First-principles data

delta-GaSe (P63mc), +1.5% biaxial strain in the (0001) plane by PBE+D3(BJ) -> lattice constant a 3.836 Å, lattice constant c 31.53 Å, density 4.917 g/cm³, mean distance to the nearest neighbour 2.476 Å, shortest distance from Ga to its first shell of neighbours 2.453 Å, longest distance from Ga to its first shell of neighbours 2.499 Å; vs experiment: unstrained GaSe (hexagonal (lamellar)): density 5.01 g/cm³; unstrained GaSe (hexagonal, c = 32.0 A polytype, P63mc): a = 3.755, c = 31.99 Å
rhombohedral PtSiCSn (R3m), at 4 GPa by rev-vdW-DF2 -> lattice constant a 3.087 Å, lattice constant c 21.82 Å, density 9.788 g/cm³, mean distance to the nearest neighbour 2.085 Å, shortest distance from Sn to its first shell of neighbours 2.231 Å, longest distance from Sn to its first shell of neighbours 2.231 Å
trigonal ordered MgS0.5Te0.5 (P3m1), -1.2% biaxial strain in the (11-20) plane by GGA-PBE -> lattice constant a 4.290 Å, lattice constant c 6.934 Å, density 3.092 g/cm³, mean distance to the nearest neighbour 2.541 Å, shortest distance from Te to its first shell of neighbours 2.727 Å, longest distance from Te to its first shell of neighbours 2.810 Å
trigonal ordered Mg0.5Cd0.5Te (P3m1), at 4 GPa by GGA-PBEsol -> lattice constant a 4.446 Å, lattice constant c 7.256 Å, density 5.239 g/cm³, mean distance to the nearest neighbour 2.714 Å, shortest distance from Te to its first shell of neighbours 2.702 Å, longest distance from Te to its first shell of neighbours 2.741 Å
trigonal ordered Ge0.25Si0.75 (P3m1) by GGA-PBE -> lattice constant a 3.903 Å, lattice constant c 6.446 Å, density 3.063 g/cm³, mean distance to the nearest neighbour 2.389 Å, shortest distance from Ge to its first shell of neighbours 2.407 Å, longest distance from Ge to its first shell of neighbours 2.442 Å
YScIn2N4 (P2/m), -0.5% uniaxial strain along [100] by GGA-PBEsol -> lattice constant a 5.562 Å, lattice constant b 3.333 Å, lattice constant c 5.759 Å, density 6.938 g/cm³, mean distance to the nearest neighbour 2.297 Å, shortest distance from Y to its first shell of neighbours 2.336 Å
trigonal MoSeS (P-3m1), -1.5% uniaxial strain along [11-20] by r²SCAN+D3(BJ) -> lattice constant a 3.230 Å, lattice constant c 25.40 Å, density 6.049 g/cm³, mean distance to the nearest neighbour 2.456 Å, shortest distance from Se to its first shell of neighbours 2.505 Å, longest distance from Se to its first shell of neighbours 2.517 Å
hexagonal CrSr3N3 (P63/m), at 5 GPa by GGA-PBE -> lattice constant a 7.581 Å, lattice constant c 5.171 Å, density 4.606 g/cm³, mean distance to the nearest neighbour 2.111 Å, shortest distance from Sr to its first shell of neighbours 2.634 Å, longest distance from Sr to its first shell of neighbours 3.126 Å; vs experiment: CrSr3N3 (P63/m) at ambient pressure: a = 7.724, c = 5.249 Å (single crystal, single-crystal X-ray diffraction)
WC-type MoC, at 6 GPa by GGA-PBE -> lattice constant a 2.899 Å, lattice constant c 2.815 Å, density 8.750 g/cm³, mean distance to the nearest neighbour 2.187 Å, shortest distance from Mo to its first shell of neighbours 2.187 Å, longest distance from Mo to its first shell of neighbours 2.187 Å; vs experiment: MoC (WC type, P-6m2) at ambient pressure: a = 2.898, c = 2.809 Å (298 K), density 8.774 g/cm³ (298 K, theoretical, from lattice constants)
SnGeSi2O8 (C2), +1.2% biaxial strain in the (001) plane by GGA-PBEsol -> lattice constant a 7.222 Å, lattice constant b 7.207 Å, lattice constant c 7.230 Å, density 3.314 g/cm³, mean distance to the nearest neighbour 1.668 Å, shortest distance from Ge to its first shell of neighbours 1.742 Å
orthorhombic Si5Ge2CSn2 (Imm2), at 1.5 GPa by GGA-PBEsol -> lattice constant a 3.829 Å, lattice constant b 3.850 Å, lattice constant c 27.71 Å, density 4.350 g/cm³, mean distance to the nearest neighbour 2.305 Å, shortest distance from Ge to its first shell of neighbours 2.356 Å
orthorhombic Al2CoTa (Fmmm), -1.6% uniaxial strain along [010] by GGA-PBEsol -> lattice constant a 5.346 Å, lattice constant b 5.282 Å, lattice constant c 8.071 Å, density 8.564 g/cm³, mean distance to the nearest neighbour 2.641 Å, shortest distance from Al to its first shell of neighbours 2.641 Å